Computed values

Compound & Method & Remark & Result & lab value \\
\hline
NaCl-type lanthanum monoselenide & HSEsol & - & formation enthalpy -2.25 eV atom⁻¹ & formation enthalpy = -398.5 kJ/mol (298.15 K, derived from measured atomisation enthalpy, Knudsen effusion mass spectrometry) \\
rock-salt rubidium fluoride & optB88-vdW & without LO-TO splitting & highest-frequency Γ mode without LO–TO splitting 162 cm⁻¹ & highest zone-centre phonon = 156 cm⁻¹ (far-infrared reflection) \\